Calculated properties

compound; space group; system; method; remark; highest optical phonon frequency at Γ [cm-1]; lab value
ZrRuSi; Pnma; -; DFT (r2SCAN); without LO-TO splitting; 400; -
Sn2CuIn; P4/mmm; -; DFT-LDA; without LO-TO splitting; 144; -
Hf2Pt2ZnHg; C2/m; -; SevenNet-l3i5 (machine-learned potential); without LO-TO splitting; 205; -
CdBa2O3; Immm; -; SevenNet-0 (machine-learned potential); without LO-TO splitting; 357; -
AgYSi; P63mc; -; PET-OMAD-S (machine-learned potential); without LO-TO splitting; 300; -
PtFe; P4/mmm; lattice parameters set to TaPt values; DFT (r2SCAN); without LO-TO splitting; 141; -
δ-Ni2Al3; -; -; DFT (PBEsol); without LO-TO splitting; 385; -
SC16 GaAs; Pa-3; +1.5% equibiaxial strain in (111); bond-order (force field); without LO-TO splitting; 311; unstrained GaAs (F-43m): highest zone-centre phonon 267.5 cm⁻¹ (zone-centre TO phonon)
InGaNAs; R3m; -3% biaxial strain in the (0001) plane, other dimensions held; DFT (PBEsol); without LO-TO splitting; 579; -
AlGaB2As4; Amm2; -; PET-OMAD-S (machine-learned potential); without LO-TO splitting; 596; -
PbHgS2; P-3m1; -; DFT (PBEsol); without LO-TO splitting; 224; -
In3Ga5N8; P3m1; -; DFT (PBEsol); without LO-TO splitting; 706; -
Y3Ru2Au; P4/mmm; +1.5% uniaxial strain along [100]; hybrid DFT (HSE06); without LO-TO splitting; 215; -
PdCo3Ni2; P-6m2; -0.5% equibiaxial strain in (11-20); EAM (force field); without LO-TO splitting; 310; -
Pb3GeO6; R-3; -; MACE-MPA-0 (machine-learned potential); without LO-TO splitting; 601; -
Rb2H2S; C2/c; -; SevenNet-l3i5+D3(BJ) (machine-learned potential); without LO-TO splitting; 4236; -